Calculated properties

Calculations on WV2O6 (space group P42/mnm) with vdW-DF2 yield a density of states within about 0.4 eV of the Fermi level of 0.480 states/eV per atom, a spin polarisation near the Fermi level of 88.67 % and a largest spin moment on one atom of 1.703 μB. In the lab, it shows an ordered moment of 0.9 μB (for V, neutron powder diffraction). Calculations on neutral Zr on the Al site (ZrAl) in ZrAgAl (space group P31m) (27-atom simulation cell, with respect to the elemental phases) with MS-B86bl (remark: doubtful: it includes the strain energy of another functional's geometry) yield a defect formation energy of 2.12 eV. Calculations on Pt₄Zn₃Ga (space group I4/mmm) with HSE06 hybrid DFT yield a density of states within about 0.2 eV of the Fermi level of 0.167 states/eV per atom. With r2SCAN+rVV10, we obtain for Nb₄CoRh₃ (space group Fmm2) a volume of 15.2 Å³/atom. With r2SCAN meta-GGA, we obtain for Y substituting for Ca in CaCu3O4 (space group Cmmm) (1 in 4) a lattice constant a of 5.435 Å, a lattice constant b of 10.85 Å, a lattice constant c of 3.244 Å, a mean distance from the doped site to its 8 nearest neighbours of 2.420 Å and a change in volume per atom of -0.421 %. Calculations on CoNi (space group Pnma) with PBEsol+DMFT yield a largest lasting moment of a d shell in the paramagnet of 1.071 μB, a largest instantaneous moment of a d shell of 1.690 μB and a mass enhancement of the quasiparticles of 2.591. Calculations on Zn₆S₅Se (space group Pm) with HSE06 hybrid DFT yield a computed widest gap near the Fermi level of 3.029 eV and a computed gap between filled and empty levels of 3.029 eV. Calculations on the (010) surface of SrSn5Te6 (space group C2/m) (20.2 Å film) with r2SCAN meta-GGA yield an electron affinity of 4.36 eV.